First-principles data

| Compound | Space group | Case | Theory | Result | observed |
|---|---|---|---|---|---|
| Ag1 Cu1 K2 O4 | Pmmm | - | r2SCAN+rVV10 | bulk modulus B_0 63 GPa | - |
| kotulskite (PdTe) | P63/mmc | compare: mixture | DFT (LDA) | calculated LDA band gap 0.00 eV | band gap = 0 eV (a metal, no gap) |
| RbAsF6 | R-3 | - | DFT-PBE | calculated density 2.33 g/cm³; energy relative to the most stable decomposition products 8 meV atom⁻¹; cohesive energy 3.76 eV per atom | - |
| TiFeBN | Cmcm | - | DFT (r2SCAN) | bulk modulus B_0 281 GPa | - |
| F5 Mn4 N1 | P-1 | - | r2SCAN+U | net magnetic moment μ 0.00 μB/atom | - |
| Ag4 Ba1 Sb2 Sn2 | I4/mmm | - | r2SCAN+rVV10 | net magnetic moment μ 0.00 μB/atom | - |
| F3 I1 Sn2 | Cmcm | - | DD-r2SCANH with spin-orbit coupling | E_g^dir − E_g (DD-r2SCANH) 0.20 eV | - |
| As1 Be1 Na1 | P63/mmc | - | QSGW with the vertex | QP energy gap at the vertex-corrected QSGW level 2.64 eV; minimum direct band gap from QSGW with vertex corrections 2.81 eV | - |